{"formula": "ordered AlAs₀.₅Sb₀.₅", "sg": "P3m1", "xc": "PET-OMat-S (machine-learned potential)", "average volume per atom [A^3/atom]": 26.8}
{"formula": "ordered Cd₀.₅Zn₀.₅S", "sg": "P3m1", "case": "biaxial ε∥ = -2%, (112̄0) plane", "xc": "DFT (PBEsol)", "average volume per atom [A^3/atom]": 21.5}
{"formula": "CsRbSc₂Se₄", "sg": "C2/m", "case": "-1.5% [001] uniaxial strain, lateral dimensions fixed", "xc": "DFT (PBE)", "harmonic average of the effective mass of holes over crystal directions [m₀]": 0.389, "total energy per atom referenced to zero strain [meV/atom]": 1.548, "uniaxial stress (tension positive) [GPa]": -1.087}
{"formula": "Ga2AlAs3", "sg": "Imm2", "xc": "DFT (PBE)", "ΔHf [eV/atom]": -0.39}
{"formula": "ilmenite cadmium metastannate", "sg": "R3̄", "case": "biaxial ε∥ = +3%, (112̄0) plane", "xc": "DFT (PBEsol)", "average of the two in-plane principal stresses (tension taken as positive) [GPa]": 5.560}
{"formula": "Sr₂PbGeO₆", "sg": "Fm3̄m", "xc": "DFT-LDA", "theoretical bandgap energy [eV]": 0.00}
{"formula": "ordered Ge₀.₆₂₅Si₀.₃₇₅", "sg": "P3m1", "case": "external pressure of 4 GPa", "xc": "GFN1-xTB (tight binding)", "remark": "without LO-TO splitting", "top zone-centre optical mode [cm^-1]": 468}
{"formula": "antiperovskite La₃AlC", "xc": "PBEsol+SOC", "electronic DOS in a window of about ±0.2 eV centered on the Fermi energy [states/eV per atom]": 0.782}
{"formula": "alpha-stannous oxide", "sg": "P4/nmm", "case": "optimized starting from the Cmca phase", "xc": "rev-vdW-DF2", "average volume per atom [A^3/atom]": 17.9, "expt.": "volume 18.13 Å³/atom (296 K, diffraction)"}
{"formula": "Pb₃Si₂C", "sg": "I4̄m2", "xc": "SevenNet-l3i5 (machine-learned potential)", "Voigt–Reuss–Hill shear modulus [GPa]": 17.17, "E_Hill [GPa]": 47.17, "C11 [GPa]": 85.84, "C12 [GPa]": 46.74, "C13 [GPa]": 51.94, "C33 [GPa]": 85.21}
{"formula": "HfWO₅", "sg": "Pmma", "case": "external pressure of 10 GPa", "xc": "DFT (PBEsol)", "maximum first-shell Hf–neighbour separation r_max [angstrom]": 2.408, "relative change in volume ΔV/V0 [%]": -4.284}
{"formula": "GeTeO4", "sg": "Cmmm", "xc": "PET-OMat-S (machine-learned potential)", "bulk modulus B [GPa]": 162}
{"formula": "ordered Ge₁.₅Si₁.₅N₄", "sg": "R3", "case": "biaxial ε∥ = +2.4%, (101̄0) plane", "xc": "HSE06@PBE", "theoretical bandgap energy [eV]": 3.73}
{"formula": "TiMoPt4", "sg": "F-43m", "xc": "EAM (force field)", "average volume per atom [A^3/atom]": 16.1}
{"formula": "LaMn2NbO6", "sg": "Pc", "xc": "PBE+U", "average volume per atom [A^3/atom]": 12.8}
{"formula": "Sc₂InP₃", "sg": "P6̄m2", "case": "external pressure of 5 GPa", "xc": "DFT (PBEsol)", "electronic DOS in a window of about ±0.2 eV centered on the Fermi energy [states/eV per atom]": 0.198}